Computed values

ordered HgS₀.₅Te₀.₅ (Pmn2₁) (at 1.5 GPa) was studied in DFT-PBEsol (remark: without LO-TO splitting), where its highest optical phonon frequency at Γ equals 262 cm⁻¹.
ordered PtSe₁.₇₅S₀.₂₅ (P3m1) was studied in rVV10, where its formation enthalpy equals -0.36 eV/atom.
Within PET-OMat-S (machine-learned potential), Ca₂PtPd (P4/mmm) is found to have a compression modulus of 63 GPa.
When C2HgN2 (I-42d) is measured, the volume is 20.90 Å³/atom (diffraction). Within HSE06+D3(BJ), C₂HgN₂ (I4̄2d) is found to have a cell volume per atom of 20.3 Å^3/atom.
When ZnSnP2 (I-42d) is measured, the band gap is 1.66 eV. chalcopyrite ZnSnP2 (I-42d) was studied in HSE12, where its calculated minimum direct band gap equals 1.988 eV.
Within DFT-PBEsol, YCuOSe (P4/nmm) is found to have a cell volume per atom of 15.8 Å^3/atom.
Within hybrid DFT (HSE06), AgInGeO₄ (I4̄) is found to have a calculated band gap of 2.42 eV.
B2 CoAl (Pm3̄m) (+3% biaxial strain in the (111) plane, other dimensions held) was studied in MS-PBEl, where its density of states within about 0.2 eV of the Fermi energy equals 0.472 states/eV per atom, its average vF equals 2.628 10⁵ m/s, its elastic strain energy equals 28.76 meV/atom and its mean in-plane stress (negative in compression) equals 12.72 GPa.
Ge₃Si₄C₇ (R3m) was studied in vdW-DF3-opt2, where its formation enthalpy equals 0.02 eV/atom.
Ni₅In (P6̄2m) (on the lattice of Cu5In) was studied in DFT-PBEsol (remark: without LO-TO splitting), where its highest optical phonon frequency at Γ equals 237 cm⁻¹.
Within EAM (force field), L10 AuCu (P4/mmm) (-2% uniaxial strain along [100]) (remark: without LO-TO splitting) is found to have a highest optical phonon frequency at Γ of 214 cm⁻¹.
Within DFT (r2SCAN), ScAl₅N₆ (P4̄m2) (remark: doubtful) is found to have a hole effective mass (harmonic mean over directions) of 1.245 m_e.
Within DFT (LDA), LaHfPd₂ (P4/mmm) is found to have a density of states within about 0.2 eV of the Fermi energy of 0.922 states/eV per atom.
BaTiP2S8 (P-3) (+4.5% biaxial strain in the (0001) plane) was studied in DFT (r2SCAN) (remark: doubtful), where its ε(0) equals 32.5.
Within DFT-PBEsol, MgHfPtZn (F4̄3m) (at 5 GPa) is found to have a cell volume per atom of 16.0 Å^3/atom.
LiTlInNbTe₄ (I222) was studied in PBEsol+DMFT, where its largest paramagnetic-state d-shell local moment at long times equals 0.056 μB and its maximum equal-time d-shell moment equals 1.722 μB.